Computed values

[r2SCAN] tetragonal InGaAl₂N₄ (space group P4̄2m), under biaxial strain of +2.4% in the (110) plane (remark: without LO-TO splitting): highest-frequency Γ mode without LO–TO splitting = 666 cm⁻¹
[r2SCAN] tetragonal RhPt₂Sn (space group P4/mmm) (remark: without LO-TO splitting): highest-frequency Γ mode without LO–TO splitting = 200 cm⁻¹
[GFN1-xTB (tight binding)] trigonal Ga₂AlP₂As (space group P3̄m1) (remark: without LO-TO splitting): highest-frequency Γ mode without LO–TO splitting = 232 cm⁻¹
[HSE06] Rb2VCl3F (space group Immm), +0.8% uniaxial strain along [001] (remark: not the ground state; without LO-TO splitting): highest-frequency Γ mode without LO–TO splitting = 344 cm⁻¹
[PBEsol] tetragonal TiZrAg (space group I4mm) (remark: without LO-TO splitting): highest-frequency Γ mode without LO–TO splitting = 247 cm⁻¹
[r2SCAN] Sc2Ni2Sn (space group Cmmm) (remark: without LO-TO splitting): highest-frequency Γ mode without LO–TO splitting = 231 cm⁻¹
[PBEsol] rhombohedral magnesium nitride (space group R3̄c), at 8 GPa (remark: without LO-TO splitting): highest-frequency Γ mode without LO–TO splitting = 608 cm⁻¹
[MACE-MPA-0+D3(BJ) (machine-learned potential)] triclinic AlIn₃P₂AsSb (space group P1), -1% strain applied along the [010] axis (remark: without LO-TO splitting): highest-frequency Γ mode without LO–TO splitting = 418 cm⁻¹
[HSE06] cubic magnesium sulfide (space group F4̄3m) (remark: without LO-TO splitting): highest-frequency Γ mode without LO–TO splitting = 334 cm⁻¹ [experimental value: MgS (Fm-3m): highest zone-centre phonon 240 cm⁻¹ (infrared spectroscopy)]
[PET-OMAD-S (machine-learned potential)] hexagonal calcium nitride (space group P6₃/mmc) (remark: without LO-TO splitting): highest-frequency Γ mode without LO–TO splitting = 507 cm⁻¹
[rev-vdW-DF2] BeTe (space group P-3m1) (remark: without LO-TO splitting): highest-frequency Γ mode without LO–TO splitting = 469 cm⁻¹ [experimental value: BeTe (F-43m): highest zone-centre phonon 461 cm⁻¹ (film, Raman scattering)]
[PET-OMat-S (machine-learned potential)] tetragonal AuAg₄ (space group I4/m) (remark: without LO-TO splitting): highest-frequency Γ mode without LO–TO splitting = 140 cm⁻¹